{"formula": "In3Ga2AlN6", "sg": "Cm", "xc": "DFT (PBE)", "volume [Å³/atom]": 13.8}
{"formula": "SnGe2SiO8", "sg": "C2/m", "case": "-0.5% uniaxial strain along [001]", "xc": "HSE06@PBE", "calculated band gap [eV]": 3.73}
{"formula": "rhombohedral Cu1 Ni5 Se6", "sg": "R-3, No. 148", "xc": "DFT (PBE)", "formation energy [eV/atom]": -0.22}
{"formula": "HgBr2", "sg": "P42/nmc", "case": "-2% biaxial strain in the (001) plane", "xc": "DFT (LDA)", "lowest optical phonon at the zone centre (negative if imaginary) [cm⁻¹]": 10.75}
{"formula": "tetragonal Fe6 Ni1 Pd1", "sg": "P4/mmm, No. 123", "xc": "optB88-vdW", "density of states within about 0.2 eV of the Fermi level [states/eV per atom]": 0.989, "spin polarisation near the Fermi level [%]": -61.87, "largest spin moment on one atom [μB]": 2.644}
{"formula": "tetragonal Cl1 Cs1 I1 K1", "sg": "P4/mmm, No. 123", "case": "at 0.5 gigapascals", "xc": "GLLB-SC", "remark": "doubtful", "hole mass (harmonic mean over directions) [m_e]": 1.004}
{"formula": "half-Heusler yttrium palladium bismuthide", "case": "+3% uniaxial deformation along [110], cell otherwise fixed", "xc": "PET-MAD-S 1.6 (machine-learned potential)", "remark": "without LO-TO splitting", "highest zone-center phonon frequency [cm-1]": 150}
{"formula": "1T-SnSe2", "sg": "P-3m1", "xc": "PBEsol0", "calculated band gap [eV]": 1.51, "measured": "band gap = 1.0 eV"}
{"formula": "orthorhombic Cl2 O1 Sr2", "sg": "Cmmm, No. 65", "case": "at 6 gigapascals", "xc": "DFT (r2SCAN)", "volume [Å³/atom]": 21.5}
{"formula": "cubic Ge1 O4 Sn1", "sg": "F-43m, No. 216", "xc": "LAK", "formation energy [eV/atom]": -1.58}
{"formula": "NaCl-type tin selenide", "xc": "DFT (PBE)", "shear modulus (Hill average) [GPa]": 31.08, "Young's modulus (Hill average) [GPa]": 76.97, "elastic constant C11 [GPa]": 124.6, "elastic constant C12 [GPa]": 11.25, "elastic constant C44 [GPa]": 20.29, "Poisson's ratio (Hill average)": 0.238, "measured": "SnSe (Pnma): Poisson's ratio = 0.37 (ultrasonic pulse echo); SnSe (α, Pnma): shear modulus = 16 GPa, Young's modulus = 39 GPa"}
{"formula": "211 MAX phase Nb2CAl", "xc": "DFT (PBEsol)", "density of states within about 0.2 eV of the Fermi level [states/eV per atom]": 0.396}
{"formula": "monoclinic Li2 Nb1 O6 Ta1", "sg": "C2, No. 5", "case": "+1% uniaxial strain parallel to [010]", "xc": "DFT (PBE)", "calculated band gap [eV]": 3.78}
{"formula": "monoclinic Ge1 Ir1 Pt1 Si1", "sg": "Pm, No. 6", "case": "(001) plane strained biaxially by +1.2%", "xc": "DFT (PBE)", "density of states within about 0.2 eV of the Fermi level [states/eV per atom]": 0.156, "energy relative to the unstrained cell [meV/atom]": 4.116, "mean in-plane stress, positive in tension [GPa]": 3.507}
{"formula": "rhombohedral Hf2 N5 V3", "sg": "R-3m, No. 166", "case": "+1.6% biaxial (0001) strain at constant perpendicular cell length", "xc": "DFT (PBEsol)", "remark": "doubtful", "energy relative to the unstrained cell [meV/atom]": 10.32}
{"formula": "tetragonal B2 Ta1 Zr1", "sg": "P4/mmm, No. 123", "xc": "MACE-MPA-0 (machine-learned potential)", "bulk modulus [GPa]": 223}
{"formula": "fluorite calcium fluoride", "case": "(001) plane strained biaxially by +2.4%", "xc": "rev-vdW-DF2", "volume [Å³/atom]": 14.2, "measured": "unstrained CaF2 (Fm-3m): volume = 13.59 Å³/atom (298 K, diffraction)"}
{"formula": "Pt", "sg": "Fm-3m", "case": "+1.6% biaxial strain in the (001) plane", "xc": "GFN1-xTB (tight binding)", "volume [Å³/atom]": 17.3, "measured": "unstrained Pt (Fm-3m): volume = 15.09 Å³/atom (diffraction)"}
{"formula": "tetragonal Al1 Fe2 Mo1", "sg": "I4/mmm, No. 139", "xc": "DFT (PBE)", "density of states within about 0.4 eV of the Fermi level [states/eV per atom]": 0.661, "largest spin moment on one atom [μB]": 1.227}
{"formula": "orthorhombic Al1 B2 N3", "sg": "Cmc21, No. 36", "xc": "DFT (r2SCAN)", "calculated smallest direct gap [eV]": 5.232}
{"formula": "monoclinic In1 N8 Sc6 Y1", "sg": "C2/m, No. 12", "case": "at 9 gigapascals", "xc": "DFT (PBE)", "volume [Å³/atom]": 11.6}
{"formula": "T′-praseodymium cuprate", "sg": "I4/mmm, No. 139", "case": "at 2.5 gigapascals", "xc": "DFT (PBE)", "volume [Å³/atom]": 13.2, "measured": "Pr2CuO4 (I4/mmm) at ambient pressure: volume = 13.69 Å³/atom (diffraction)"}
{"formula": "Zn5S2Se3", "sg": "I-4m2", "xc": "DFT (PBE)", "lattice constant a [Å]": 3.970, "lattice constant c [Å]": 28.04, "density [g/cm³]": 4.719, "mean distance to the nearest neighbour [Å]": 2.414}
{"formula": "monoclinic Mg1 O2 Zn1", "sg": "Cm, No. 8", "case": "+2.4% uniaxial deformation along [010], cell otherwise fixed", "xc": "rigid-ion Morse (force field)", "energy relative to the unstrained cell [meV/atom]": 4.222, "uniaxial stress, positive in tension [GPa]": 4.667}